Calculated properties

formula	space group	case	experimental value	method	remark	result
BiLa$_3$O$_6$	R$\bar{3}$	-	-	r2SCAN meta-GGA	-	magnetic moment per atom 0.00 μ_B/atom
CoZrP	Pnma	-	-	r2SCAN meta-GGA	-	theoretical density 7.27 g/cm³; ΔE vs. competing phases -66 meV per atom; energy of cohesion 5.74 eV per atom; electronic DOS g(E$_F$) 0.14 per eV per atom
Ta3SiC	Cmcm	-	-	r2SCAN meta-GGA	-	average volume per atom 14.2 Å^3/atom
CuRuO4	Cmmm	(131) surface	-	r2SCAN meta-GGA	-	WF 6.32 eV
MgHfN2	I41/amd	-	-	r2SCANh	-	calculated band gap E$_g$ 1.81 eV
BiIn$_2$Se	P$\bar{3}$m1	(11$\bar{2}$1) face	-	r2SCAN+rVV10	-	WF 4.40 eV
Cr$_2$NaS$_4$	P2/m	-	-	r2SCAN meta-GGA	-	magnetic moment per atom 0.72 μ_B/atom
Mg3NF3	Pm-3m	-	-	AFQMC on cohesion (with the RPA's size correction)	-	E$_{coh}$ (AFQMC) 4.568 eV per atom; ratio of the correlation contribution to the total cohesive energy 29 %
Co$_2$Sc$_3$	R$\bar{3}$	-	-	r2SCAN meta-GGA	-	rigidity modulus 20 GPa; tensile modulus 55 GPa
TaCu$_2$LiSe$_4$	P$\bar{4}$2m	-	-	HSE06 hybrid DFT	-	calculated E$_g$^dir 2.80 eV
Al2Te3	Cc	-	-	AFQMC on the volume (with the RPA's size correction and r2SCAN's curve)	-	B$_0$ (AFQMC) 29 GPa; V$_{AFQMC}$ 31.80 Å^3/atom
ZnCd$_4$Te$_5$	I$\bar{4}$	-	Cd0.8Zn0.2Te (alloy, F-43m): optical gap 1.57 eV (300 K, transmission cut-on energy, optical transmission)	HSE06 hybrid DFT	-	calculated E$_g$^dir 1.69 eV; calculated E$_g$ (with SOC) 1.39 eV
CuNaO$_2$	C2/m	-	-	r2SCAN meta-GGA	-	rigidity modulus 37 GPa; tensile modulus 96 GPa
V$_5$Ge$_4$	Pnma	-	-	GGA-PBEsol	the magnetic order is undecided	magnetic moment per atom 0.05 μ_B/atom
ZnCa$_3$O	Pm$\bar{3}$m	(210) face	-	r2SCAN meta-GGA	-	WF 2.85 eV
LiMgSb	P63mc	-	-	r2SCAN meta-GGA	-	formation enthalpy -0.62 eV per atom
MgGeF$_6$	R$\bar{3}$	-	-	the RPA on the volume (on r2SCAN's orbitals)	-	RPA equilibrium volume 11.88 Å^3/atom
Cr$_2$Ta$_2$C$_3$	R$\bar{3}$m	(10$\bar{1}$4) face	-	r2SCAN meta-GGA	-	surface formation energy 2.15 J/m2
CaHBr	P4/nmm	-	-	HSE06 hybrid DFT	-	calculated E$_g$^dir 5.19 eV
α-As2Te3	C2/m	-	formation enthalpy -9 kcal/mol (298 K)	r2SCAN+rVV10	-	formation enthalpy -0.01 eV per atom
perovskite BiSrO$_3$	-	-	-	r2SCAN meta-GGA	-	rigidity modulus 56 GPa; tensile modulus 145 GPa
ScMnSi	P-62m	-	-	r2SCAN meta-GGA	-	maximum local moment m$_{max}$ 3.39 μB; magnetic polarization J 0.00 T; magnitude of the spin polarisation of the Fermi-level density of states 0.00 %; lowest energy among non-FM spin configurations, referenced to FM -71 meV per magnetic atom
O3-ScNaO$_2$	-	-	volume 11.77 Å³/atom (diffraction)	r2SCAN meta-GGA	-	average volume per atom 11.6 Å^3/atom
Ti$_3$ZrN	Pm$\bar{3}$m	-	-	r2SCAN meta-GGA	-	compression modulus 154 GPa